Benchmark for C2H2N4O2 (P21/c)

Volume. Calculations give 10.01 Å³/atom with r2SCAN+rVV10. In the lab it is 10.54 Å³/atom (102 K, diffraction), 10.54 Å³/atom (100 K, diffraction) and 10.72 Å³/atom (173 K, diffraction).